{"compound": "cubic KBa12Ir4", "space_group": "Im-3, no. 204", "method": "r2SCAN+rVV10", "E_form [eV per atom]": -0.07}
{"compound": "rhombohedral Y3InO6", "space_group": "R-3, no. 148", "method": "HSE06", "calculated Eg (direct) [eV]": 5.37, "calculated band-gap energy (incl. SOC) [eV]": 5.20, "measured": "Y1.5In0.5O3 (alloy, Ia-3): band gap = 4.7 eV (film, UV-vis transmission)"}
{"compound": "ScRhTe", "space_group": "F-43m", "system": "(110) surface", "method": "r2SCAN+rVV10", "VBM depth below vacuum [eV]": 3.64}
{"compound": "triclinic Ba3Nb32VO56", "space_group": "P1, no. 1", "method": "r2SCAN", "E_form [eV per atom]": -2.73}